{"formula": "cubic perovskite CaCrO3", "case": "at 2.5 GPa", "xc": "BLYP", "mean atomic volume [Å³ per atom]": 11.0}
{"formula": "Ge4S4Te3Se", "case": "nanosheet", "xc": "HSE06 hybrid DFT", "remark": "doubtful: this k-mesh is coarse for a metal", "electron work function [eV]": 4.74}
{"formula": "BCT-zinc oxide", "measured": "ZnO (P63mc): highest zone-centre phonon 552 cm⁻¹ (the silent B1 mode, at 10 K, by inelastic neutron scattering, on a single crystal)", "xc": "DFT (PBE)", "remark": "without LO-TO splitting", "ω_max(Γ) [cm^-1]": 550}
{"formula": "rock salt germanium selenide", "sg": "Fm-3m", "measured": "GeSe (Pnma): volume 22.57 Å³/atom (diffraction)", "xc": "DFT-LDA", "mean atomic volume [Å³ per atom]": 21.0}
{"formula": "Ga4InP4As", "sg": "R3m", "xc": "DFT (PBEsol)", "mean atomic volume [Å³ per atom]": 21.6}
{"formula": "AgAuNi4Sn4", "sg": "Pm", "case": "+2.4% uniaxial strain along [010]", "xc": "SevenNet-l3i5 (machine-learned potential)", "E_strain [meV/atom]": 1.937, "uniaxial stress (tension positive) [GPa]": 1.559}
{"formula": "copper iron selenide", "sg": "R-3m", "case": "started as C2/m", "xc": "DFT (PBEsol)", "total magnetic moment per atom [μB per atom]": 0.68}
{"formula": "LiAg2Cd", "sg": "Fm-3m", "xc": "PET-MAD-S 1.6 (machine-learned potential)", "mean atomic volume [Å³ per atom]": 17.5}
{"formula": "lithium metathiogermanate", "sg": "Cc", "xc": "optB88-vdW", "remark": "doubtful", "conduction-band effective mass [m0]": 0.58}
{"formula": "TaV2Si3C6", "sg": "P3m1", "xc": "DFT (PBEsol)", "mean atomic volume [Å³ per atom]": 11.2}
{"formula": "wurtzite gallium nitride", "case": "+1.5% uniaxial strain along [11-20]", "xc": "PET-OMat-S (machine-learned potential)", "lowest zone-centre optic mode frequency (negative when imaginary) [cm^-1]": 146.0}
{"formula": "BiInSe2Te", "case": "nanosheet, -1% biaxial strain in its plane", "xc": "GLLB-SC", "remark": "doubtful: the k-points may have missed a band edge, or a crossing of bands", "calculated band gap Eg [eV]": 1.56}